Calculated properties

We ran MS2 on Li2Pt3B [P4332] and found that its lattice parameter a is 6.743 Å. As measured, it has a = 6.755 Å.

When 1T-titanium diselenide is calculated with DFT-PBE, the bulk modulus is 15 GPa.

We ran PBE+D3 on pyrite iron(II) disulfide [Pa-3] and found that its isotropic shear modulus is 148 GPa, its aggregate Young's modulus is 345 GPa, its isotropic Poisson ratio ν is 0.164, its elastic stiffness constant C11 is 437 GPa, its elastic stiffness constant C12 is 38.4 GPa and its elastic stiffness constant C13 is 38.4 GPa. In the lab, it shows a shear modulus of 125.7 GPa (295 K, Voigt-Reuss-Hill average of measured elastic constants), a Young's modulus of 299.9 GPa (pyrite), a Poisson's ratio of 0.137 (pyrite), a C11 of 381.8 GPa (pyrite, single crystal, 298 K) and a C12 of 32 GPa (single crystal, x-ray thermal diffuse scattering).

When perovskite terbium scandate (on the r2SCAN structure) is calculated with DFT-HSE06 (remark: 4f levels left out), the calculated bandgap is 6.3 eV. In experiments on TbScO3 (Pnma), the optical gap is 5.61 eV (extrapolated as a direct edge, at an unstated temperature, by spectroscopic ellipsometry, on a film).

We ran HSE06+D3 on double perovskite Sr2CaWO6 [P21/c] and found that its ΔEf is -2.9 eV/atom.

We ran RPBE on europium oxysulfate [C2/c] and found that its lattice parameter a is 13.999 Å, its b lattice parameter is 4.316 Å, its lattice parameter c is 8.414 Å and its unit-cell angle β is 107.99 deg.

We ran BLYP on Li2O [Fm-3m] and found that its isotropic shear modulus is 67.6 GPa, its aggregate Young's modulus is 158 GPa, its isotropic Poisson ratio ν is 0.165, its elastic stiffness constant C11 is 203 GPa, its elastic stiffness constant C12 is 16.2 GPa and its elastic stiffness constant C13 is 16.2 GPa. Experiment gives it a Young's modulus of 140 GPa (ceramic), a C11 of 202 GPa (300 K, inelastic neutron scattering) and a C12 of 25 GPa.

We ran DFT (LDA) on B33 HfPt [Cmcm] and found that its volume per atom is 18 Å^3/atom. As measured, HfPt (Pm-3m) has a volume of 16.85 Å³/atom (diffraction).

We ran PET-OMat (a learned potential that was trained on PBE), at its own relaxed structure and not DFT's on MoSi2-type Hf2Cu and found that its volume per atom is 19 Å^3/atom. Measurements on it find a volume of 18.64 Å³/atom (diffraction).

When TlAsSe2 [P21/c] is calculated with r2SCANh, the lattice parameter a is 6.373 Å, the b lattice parameter is 24.263 Å, the lattice parameter c is 12.695 Å and the unit-cell angle β is 108.41 deg.

When trimanganese silicide [Fm-3m] is calculated with DFT-PBEsol (remark: in its own antiferromagnetic order), the net magnetic moment μ is 0.0 μB/atom.

When BaV6O11 [P63/mmc] is calculated with PBE0, the volume per atom is 11 Å^3/atom.

We ran optB88-vdW on NaInTe2 [I4/mcm] and found that its ΔEf is -0.6 eV/atom.

We ran r2SCAN+rVV10 on RbSb [P212121] and found that its ΔEf is -0.6 eV/atom. Experimentally, it has a formation enthalpy of -100 kJ/mol (298.15 K, National Bureau of Standards selected value).

We ran PET-OMat (a learned potential that was trained on PBE), at its own relaxed structure and not DFT's on orthorhombic silver sulphate and found that its ΔEf is -0.9 eV/atom. As measured, it has a formation enthalpy of -715 kJ/mol (orthorhombic, 298 K).

We ran DFT-PBEsol on LaAu2Ge2 [I4/mmm] and found that its volume per atom is 20 Å^3/atom.

We ran HSEsol on TaV2 Laves phase [Fd-3m] and found that its net magnetic moment μ is 0.2 μB/atom.

We ran PBEsol, at 300 K with vibrations, on the crystal relaxed again in that on beta-lead(II) fluoride and found that its volume per atom is 18 Å^3/atom. When it is measured, the volume is 17.38 Å³/atom (diffraction).

We ran DFT-r2SCAN on CsOs2O6 [Fd-3m] and found that its ΔEf is -1.4 eV/atom.

We ran RPBE on La5Ge3 [P63/mcm] and found that its lattice parameter a is 9.107 Å and its lattice parameter c is 7.033 Å. In experiments on it, a = 8.946, c = 6.893 Å (polycrystal, powder X-ray diffraction).

When chalcopyrite-type zinc silicon phosphide is calculated with r2SCAN+D4, the calculated smallest valence-to-conduction band separation at the same k-point is 1.53 eV. Measurements on it find a smallest direct gap of 2.96 eV (298 K).

When Nb4AlC3 MAX phase is calculated with DFT-PBE, the lattice parameter a is 3.148 Å and the lattice parameter c is 24.308 Å. Experiment gives it a = 3.12, c = 24.12 Å (MAX phase).

When CsGeB3O7 [Pna21] is calculated with rVV10, the ΔEf is -2.3 eV/atom.

When ZrIrSn [P-62c] is calculated with LAK, the volume per atom is 20 Å^3/atom. Experimentally, ZrIrSn (P-62m) has a volume of 18.88 Å³/atom (diffraction).

We ran vdW-DF2 on Heusler Mn2VAl [Fm-3m] and found that its volume per atom is 13 Å^3/atom.

When cubic ZrO2 [Fm-3m] is calculated with PET-OMat, harmonic, on a structure that the potential relaxed and DFT didn't (remark: without LO-TO splitting), the highest-frequency Γ mode without LO–TO splitting is 545 cm⁻¹. When ZrO2 (monoclinic, P21/c) is measured, the highest zone-centre phonon is 753 cm⁻¹ (powder, Raman spectroscopy).

When NaCl-type silver(I) fluoride is calculated with vdW-DF2, the frequency of the q = 0 transverse optical mode is 158 cm⁻¹. In experiments on AgF (Fm-3m), the zone-centre TO phonon is 176 cm⁻¹ (low temperature).

We ran RPBE on CsCl-type ScPt and found that its ΔEf is -1.2 eV/atom. When ScPt (Pm-3m) is measured, the formation enthalpy is -209.6 kJ/mol.

When NaSmP2S6 [P21/c] is calculated with HSE06+D3, the lattice parameter a is 11.331 Å, the b lattice parameter is 7.210 Å, the lattice parameter c is 10.886 Å and the unit-cell angle β is 111.50 deg.

When antifluorite Na2S [Fm-3m] is calculated with r2SCAN0, the bulk modulus is 32 GPa. When it is measured, the bulk modulus is 49.4 GPa (antifluorite, isothermal, literature value used as model input).

We ran revTPSS on ZrSiS [P4/nmm] and found that its lattice parameter a is 3.536 Å and its lattice parameter c is 8.090 Å. When it is measured, a = 3.544 Å (tetragonal).

When zinc-blende ZnSe [F-43m] is calculated with RPBE, the calculated bandgap is 1.2 eV. In the lab, it shows a band gap of 2.67 eV (cubic, 300 K).